Computed values

Formula & Space group & System & Functional & Volume per atom [Å³ per atom] & experimental value \\
\hline
AlB3As4 & P-43m, #215 & - & revTPSS & 16.0 & - \\
hcp Ag & P63/mmc, #194 & - & PBE & 17.9 & volume = 17.81 Å³/atom (diffraction) \\
hexagonal diamond Si & P63/mmc, #194 & (0001) plane strained biaxially by +1% & PET-OMAD-S (machine-learned potential) & 20.4 & unstrained Si (Fd-3m): volume = 20.02 Å³/atom (298 K, diffraction) \\
Ga2NP & P3m1 & - & LDA & 15.5 & - \\
wurtzite SiC & - & (10-10) plane strained biaxially by -1% & Tersoff (force field) & 9.9 & unstrained SiC (P63mc): volume = 10.34 Å³/atom (diffraction) \\
SrZn2As2 (strontium zinc arsenide) & P-3m1, #164 & - & WC & 21.9 & - \\
4H-Ge & - & initial space group P63/mmc & GFN1-xTB (tight binding) & 24.4 & Ge (Fd-3m): volume = 22.63 Å³/atom (diffraction) \\
Cu3Au-type Sc3In & - & - & vdW-DF-C09 & 22.2 & Sc3In (P63/mmc): volume = 23.13 Å³/atom (diffraction) \\